Crystal & Symmetry & Case & Functional & Remark & Result & experimental value \\
\hline
BaSrMn2O6 & P-6m2 & +2.4% uniaxial strain along [1-100] & LDA & not the ground state & magnetic moment 0.59 μB per atom & - \\
rocksalt HfC & Fm-3m & [001] axis strained uniaxially by -1% & PBE & without LO-TO splitting & highest optical phonon frequency at Γ 464 cm⁻¹ & - \\
SbInS2Te & Imm2 & - & r2SCAN+rVV10 & - & computed minimum direct energy gap 0.307 eV & - \\
Au5CoSn6 & P-3m1 & - & SevenNet-0 (machine-learned potential) & - & cell volume per atom 22.6 A^3/atom & - \\
CuMnVO4 & Cmcm & - & PBE+U & - & magnetic moment 0.00 μB per atom & - \\
ordered Cd0.5Zn0.5S & P3m1 & +4.5% biaxial strain parallel to (11-20), zero out-of-plane strain & PBEsol & - & ⟨dNN⟩ 2.450 Å; minimum first-shell distance around Zn 2.394 Å; maximum first-shell bond length around zinc 2.489 Å & - \\
Na2H2SbCl & Pm & - & PBE & - & computed band gap 0.61 eV & - \\
K3AgCr2O8 & P-3m1 & - & r²SCAN & doubtful: it includes the strain energy of another functional's geometry & E_form -1.89 eV atom⁻¹ & - \\
ScIn3O6 & R-3 & - & TPSS & doubtful: it includes the strain energy of another functional's geometry & E − E(R3 ordering) -6.466 meV/atom & - \\
Ba2HgCuO4 & P4/mmm & (100) in-plane biaxial strain of +0.8% & PBEsol & - & D(E) averaged from about 0.2 eV below to about 0.2 eV above EF 0.090 states/eV per atom; strain energy 0.764 meV/atom; mean in-plane normal stress in the tension-positive convention 1.024 GPa & - \\
Fe2Co2Ni & I4mm & - & EAM (force field) & - & cell volume per atom 11.3 A^3/atom & - \\
Ti2Ru3RhAl2 & P4/mmm & - & PBEsol & - & cell volume per atom 13.8 A^3/atom & - \\
Li2TaAsO6 & R3 & -1.2% biaxial strain in the (0001) plane & HSE06@PBE & - & computed band gap 4.44 eV & - \\
SbTaSe4 & Cmmm & - & PBEsol+D3(BJ)-ATM+SOC & doubtful: it includes the strain energy of another functional's geometry & E_form -0.24 eV atom⁻¹ & - \\
LiAgCu & Imma & - & SevenNet-0 (machine-learned potential) & - & incompressibility 68 GPa & - \\
wurtzite InN & P63mc & - & PBE & - & cell volume per atom 16.1 A^3/atom & volume 15.39 Å³/atom (diffraction) \\